Simulation summary

According to MS-PBEl, the point defect Ga_B (9-fold site) in ZrNbB₂ (space group No. 5) (substituted fraction x = 1/14) has a DOS within ~0.4 eV of E_F of 0.395 states/eV per atom.
According to r2SCAN, InGa₂ (space group No. 227) has an a-axis length of 7.967 Å.
At the Stillinger-Weber (force field) level, Cd₃Hg₂S₅ (space group No. 44) shows a G_Hill of 33.81 GPa, a Hill Young's modulus E_H of 86.23 GPa, a ν_VRH of 0.275, a longitudinal sound velocity v_l (polycrystalline) of 4.269 km/s, a polycrystalline shear wave velocity of 2.378 km/s and a θ_D^el of 269.8 K.
At the LDA level, the (010) facet of SrNiF₄ (space group No. 36) (slab thickness = 21.5 Å) (remark: not the ground state) shows a magnetic moment of 0.33 μ_B/atom.
According to optB86b-vdW, GeGaSbSe (space group No. 156) (remark: doubtful: it relaxed to a cell whose proportions differ from the given one's by over 8%) has a V/N of 27.3 Å³ per atom.
According to r2SCAN, the neutral point defect V_Sr in Sr₂ScRuO₆ (space group No. 148) (30-site supercell) (remark: not the ground state) has an average outward displacement of the defect's nearest neighbors of 0.037 Å and a largest displacement magnitude among host-lattice atoms of 0.128 Å.
According to r2SCAN, the (101) facet of BaCaAsF (space group No. 129) (slab thickness = 8.4 Å) (remark: doubtful: the cells may differ in a second way, such as a distortion that only some of them made, so their differences needn't come from the stated change) has a CBM depth below vacuum of 1.76 eV.
At the optB88-vdW level, the point defect Hg_Al (5-fold site) in CaPt₄Al₆ (space group No. 187) (substituted fraction x = 1/18) shows a DOS within ~0.4 eV of E_F of 0.352 states/eV per atom.
According to OFR2, the neutral point defect V_Ni (11-fold site) in LaPdNi₄ (space group No. 65) (supercell size: 36 atoms, reference: pure elements) (remark: doubtful: it includes the strain energy of another functional's geometry) has a formation enthalpy of 0.88 eV.
At the PBEsol level, the (110) facet of W₂IrRh (space group No. 123) (slab thickness = 5.8 Å) shows a DOS within ~0.2 eV of E_F of 0.922 states/eV per atom.
According to HSE06, the neutral point defect V_Ba in BaFeCoP₂ (space group No. 119) (supercell size: 25 atoms, reference: pure elements) (remark: doubtful: it includes the strain energy of another functional's geometry) has a formation enthalpy of 2.38 eV.
According to PBEsol, the neutral point defect V_Se (site 4 of 4) in NaTi₅Se₈ (space group No. 12) (supercell size: 28 atoms, reference: pure elements) has a formation enthalpy of 2.92 eV.
According to AK13, the point defect Cd_Hg in silver tetraiodomercurate(II) (space group No. 121) (substituted fraction x = 1/8) has a theoretical width of the largest electronic gap close to E_F of 2.171 eV and a theoretical HOMO-LUMO energy gap ΔE_HL of 2.171 eV. As measured, Ag2HgI4 (I-4) has a band gap of 2.45 eV (nanostructure, diffuse reflectance).
At the HSE06 level, a sheet of HfZr₂TiS₈ shows a CBM depth below vacuum of 5.31 eV.
According to LDA, the neutral point defect Al_Ti (next to 4 Al, 6 Nb and 4 Ti) in Ti₃Nb₂Al₂ (space group No. 166) (supercell size: 28 atoms, reference: pure elements) (remark: doubtful: it includes the strain energy of another functional's geometry) has a formation enthalpy of -0.38 eV.
At the SCAN+rVV10 level, the point defect Ga_Pb in RbPbAs (space group No. 186) (substituted fraction x = 1/8) shows a theoretical width of the largest electronic gap close to E_F of 0.412 eV and a theoretical HOMO-LUMO energy gap ΔE_HL of 0.000 eV.
At the rVV10 level, Ge₄Sb₂Te₅Se (space group No. 6) shows a formation energy from the elements of -0.03 eV atom⁻¹.
At the r2SCAN level, the point defect Mn_Cr in CrAl₃ (space group No. 139) (substituted fraction x = 1/8) shows an a-axis length of 3.820 Å, a c of 8.023 Å, a ⟨d_NN⟩ (dopant site, 12-fold coordination) of 2.749 Å and a lattice volume change on a per-atom basis of -0.360 %.
At the LDA level, the (101) facet of BaMg (space group No. 123) (slab thickness = 12.1 Å) shows a specific surface energy of 0.67 J m-2.
At the r2SCAN level, SrAu3Sn3 (space group Pmmn) shows an a-axis length of 4.677 Å, a lattice parameter b of 7.577 Å, a c of 9.538 Å, a mass per unit volume of 10.17 g/cc, an average nearest-neighbor distance of 2.882 Å and a shortest interatomic distance of 2.775 Å.
According to MACE-MPA-0 (machine-learned potential), the (010) facet of Y₂LuScO₆ (space group No. 14) (slab thickness = 10.9 Å) has a specific surface energy of 1.30 J m-2.
At the optB88-vdW level, Hf substituting for Zr (4-fold site) in Zr3Ge2 (space group P4/mbm) (1 in 18) shows a DOS within ~0.4 eV of E_F of 0.726 states/eV per atom.
At the PBEsol level, the (10-10) facet of Pb₆Se₅Te (space group No. 164) (slab thickness = 11.3 Å) shows a valence band maximum below the vacuum level of 4.82 eV.
According to MACE-MPA-0 (machine-learned potential), Zr₂Ga (space group No. 140) has a stiffness matrix element C44 of 57.66 GPa, a ν_VRH of 0.307, a longitudinal sound velocity v_l (polycrystalline) of 4.544 km/s, a polycrystalline shear wave velocity of 2.398 km/s and a θ_D^el of 292.4 K.
At the MGGAC level, a sheet of CaMgP₂Se₆ (space group No. 146) (3 ML) shows a harmonic mean of the directional hole effective masses of 0.973 mₑ.
At the PBEsol level, the neutral point defect Ag_In in Pd₂AgCuIn (space group No. 160) (supercell size: 35 atoms, reference: pure elements) shows a formation enthalpy of -0.36 eV.
According to PBEsol, the (100) facet of Sc₄Ru₃Fe (space group No. 139) (slab thickness = 11.2 Å) has a DOS within ~0.2 eV of E_F of 1.104 states/eV per atom and a maximum local spin moment of 2.397 Bohr magnetons.
According to r2SCAN+rVV10, MnN₂Cl₂ (space group No. 12) (remark: not the ground state) has a theoretical width of the largest electronic gap close to E_F of 2.849 eV and a theoretical HOMO-LUMO energy gap ΔE_HL of 2.849 eV.
At the PBEsol level, IrCo4 (space group I4/mmm) shows an a-axis length of 2.561 Å and a c of 17.09 Å.
At the HSE06 level, α-gallia (space group No. 167) shows a theoretical width of the largest electronic gap close to E_F of 4.638 eV and a theoretical HOMO-LUMO energy gap ΔE_HL of 4.638 eV. In experiments on it, the band gap is 5.1 eV (α, corundum).
According to LDA, BaCa₂Ag₃O₆ (space group No. 12) has a V/N of 13.9 Å³ per atom.
At the optB88-vdW level, CaCuPtGe₂ (space group No. 119) shows a DOS within ~0.4 eV of E_F of 0.441 states/eV per atom.